{"compound": "VMn", "space_group": "Pm-3m", "system": "neutral Mn vacancy, 32-atom cell", "method": "DFT-LDA", "average nearest-neighbor outward relaxation at the defect site [Å]": -0.048, "maximum host-atom displacement [Å]": 0.048}
{"compound": "ordered Ta0.25Nb0.75N", "space_group": "C2, #5", "method": "GGA-PBE", "mean interatomic distance between niobium and its 6 nearest neighbouring atoms [Å]": 2.242, "mean interatomic distance between tantalum and its 6 nearest neighbouring atoms [Å]": 2.232}
{"compound": "Au2AgNaF8", "space_group": "I422, #97", "method": "DFT-LDA", "remark": "doubtful", "orientationally averaged effective hole mass (harmonic average) [mₑ]": 5.933}
{"compound": "Ti3Pb2BaO9", "space_group": "P3m1, #156", "method": "revPBE", "average volume per atom [Å^3/atom]": 13}
{"compound": "AlB2-type MgB2", "space_group": "P6/mmm, #191", "system": "neutral oxygen at an interstitial site, simulation box of 24 atoms", "method": "DFT-LDA", "density of states N(E) averaged over approximately EF ± 0.4 eV [states/eV per atom]": 0.186}
{"compound": "antiperovskite Li3OCl", "system": "substitutional nitrogen on the oxygen site, 1/8 substitution", "method": "GGA-PBEsol", "substitution energy [eV]": 6.1}
{"compound": "NbSSe", "space_group": "R3m, #160", "system": "substitutional phosphorus on the sulfur site, x_P = 25%", "method": "DFT-LDA", "density of states N(E) averaged over approximately EF ± 0.4 eV [states/eV per atom]": 0.571}
{"compound": "Al6Ga", "space_group": "R-3m, #166", "system": "substitutional lead on the aluminum site (site 2 of 3), 1/24 substitution", "method": "GGA-PBEsol", "unit-cell edge length a [Å]": 2.900, "unit-cell edge length c [Å]": 48.86, "average distance from the dopant site to its 12 nearest neighbors [Å]": 2.959, "change in cell volume per atom [%]": 3.774}
{"compound": "Si3GeN4O2", "space_group": "P1, #1", "method": "GGA-PBEsol", "ρ_calc [g cm⁻³]": 3.280, "mean nearest-neighbour distance [Å]": 1.683, "unit-cell edge length a [Å]": 4.926, "unit cell dimension b [Å]": 5.299, "unit-cell edge length c [Å]": 5.311, "mean interatomic distance between silicon and its 4 nearest neighbouring atoms [Å]": 1.707}
{"compound": "Al2NP", "space_group": "R-3m, #166", "system": "(11-20) facet, slab thickness = 9.4 Å", "method": "DFT-LDA", "remark": "doubtful: it includes the strain energy of another functional's geometry", "specific surface energy [J/m2]": 0.5}
{"compound": "HfTi2N3", "space_group": "P2/m", "system": "S substituting for N (site 4 of 4), 1 in 12", "method": "GGA-PBE", "remark": "doubtful", "substitution energy [eV]": 2.6}
{"compound": "Mn3Sn", "space_group": "P63/mmc", "system": "(0001) surface, 4.2 Å film", "method": "r²SCAN", "remark": "doubtful", "work function [eV]": 4.3}
{"compound": "face-centered cubic Ti", "system": "(110) facet, slab thickness = 10.0 Å", "observed": "Ti (phase not stated): mean surface energy 1.69 J/m² (solid-vapor, at the melting point)", "method": "r²SCAN", "remark": "doubtful: it includes the strain energy of another functional's geometry", "specific surface energy [J/m2]": 2.0}
{"compound": "Ga3P2As", "space_group": "P3m1, #156", "system": "(11-20) facet, slab thickness = 7.9 Å", "method": "GGA-PBE", "computed direct band gap [eV]": 1.592}
{"compound": "Sn2Mg2As3", "space_group": "R3m, #160", "system": "(11-20) facet, slab thickness = 4.1 Å", "method": "GGA-PBE", "remark": "doubtful", "density of states N(E) averaged over approximately EF ± 0.2 eV [states/eV per atom]": 0.189}
{"compound": "HgTe", "space_group": "F-43m, #216", "method": "rVV10", "computed ε(lowest unoccupied) − ε(highest occupied) [eV]": 0.000}
{"compound": "Mg3TeSe2", "space_group": "Cmc2_1, #36", "method": "r2SCAN+D3(BJ)", "average volume per atom [Å^3/atom]": 28}
{"compound": "Pd2CaAs2", "space_group": "I4/mmm, #139", "system": "(100) facet, slab thickness = 4.3 Å", "observed": "bulk Pd2CaAs2 (I4/mmm): band gap 0 eV (a metal, no gap)", "method": "GGA-PBEsol", "computed energy band gap [eV]": 0.0}
{"compound": "CoFeCrSi", "space_group": "F-43m, #216", "method": "revPBE", "remark": "doubtful", "density of states N(E) averaged over approximately EF ± 0.2 eV [states/eV per atom]": 0.771, "Fermi-surface average of vF [10⁵ m/s]": 1.719, "spin polarisation near the Fermi level [%]": 46.33, "highest spin moment of any atom [μ_B]": 2.396}
{"compound": "B2PAs", "space_group": "P-4m2, #115", "system": "neutral boron vacancy defect, simulation box of 32 atoms", "method": "r²SCAN", "remark": "doubtful: the moment doesn't fit the electron count, so bands are partly filled on this k-mesh", "total magnetic moment per cell [μ_B]": 1.666, "highest spin moment of any atom [μ_B]": 0.168}
{"compound": "ZnCd2SeTe2", "space_group": "Imm2, #44", "system": "(010) facet, slab thickness = 6.5 Å", "method": "PBE0@PBE", "ionisation energy [eV]": 5.9}
{"compound": "BiNaS2", "system": "(11-20) film, ~8 Å thick ({110} of the parent cubic lattice), outermost Bi replaced by Y", "method": "LAK", "ionisation energy [eV]": 5.3}
{"compound": "AlScLa2O6", "space_group": "R-3, #148", "system": "(11-20) facet, slab thickness = 8.3 Å", "method": "MACE-MPA-0 (machine-learned potential)", "specific surface energy [J/m2]": 1.0}
{"compound": "Te2GeO6", "space_group": "P2_1/c, #14", "system": "(010) facet, slab thickness = 13.8 Å", "method": "HSE", "ionisation energy [eV]": 7.7}